Computed values

* aluminum monotelluride [No. 194]: DD-RSH-CAM with spin-orbit coupling calculated excess of the smallest direct bandgap over the fundamental bandgap at the DD-RSH-CAM level 1.56 eV
* Ag2In2SeTe3 [No. 5]: HSE06 calculated minimum direct band gap 0.95 eV
* Ni7PtSi8 [No. 2]: r2SCAN V/N 12.3 Å3/atom
* sodium chromate [No. 148]: r²SCAN+U V/N 14.9 Å3/atom [lab value: Na2CrO4 (Cmcm): volume = 13.84 Å³/atom (diffraction)]
* ZnIn(PO4)(SO4) [I-4m2]: r2SCAN incompressibility 136 GPa
* 1T-palladium ditelluride: r2SCAN incompressibility 53 GPa [lab value: bulk modulus = 102 GPa (trigonal CdI2 type, high-pressure X-ray diffraction)]
* Ba3Se5V [No. 62]: r²SCAN+rVV10 max. atomic moment 0.95 μ_B, magnetisation μ_0M 0.00 T, energy by which FM order is favored over the best competing order -3 meV per magnetic atom
* CsZr9Se12 [P-62m]: r2SCAN density 5.43 g/cm³, formation energy with respect to competing phases 191 meV per atom, E_coh per atom 5.14 eV/atom, D(E_F) 0.47 per eV per atom
* RbTlCa6Nb16O32 [P1]: r2SCAN formation enthalpy -2.79 eV/atom
* AlH3Mo3N8OSi2 [No. 156]: r²SCAN+D4 V/N 9.7 Å3/atom
* hafnium(IV) nitride [No. 12]: r2SCAN density 10.70 g/cm³, formation energy with respect to competing phases -83 meV per atom, E_coh per atom 7.38 eV/atom [lab value: Hf3N4 (cubic (c-Hf3N4), I-43d): density = 13.06 g/cm³]
* TiBr3 [Fddd]: rev-vdW-DF2 formation enthalpy -1.24 eV/atom [lab value: TiBr3 (phase not stated): formation enthalpy = -131.4 kcal/mol (298 K)]
* Cd14TiSe16 [P-421m]: r²SCAN+rVV10 incompressibility 46 GPa
* AlCTa2 [No. 166]: r2SCAN formation enthalpy -0.52 eV/atom
* Mg6Cu16Si7 [Fm-3m]: r2SCAN (remark: −0.60 eV on another face) H adsorption energy (r2SCAN) -0.36 eV
* molybdenum(III) oxide [No. 60]: r2SCAN V/N 10.4 Å3/atom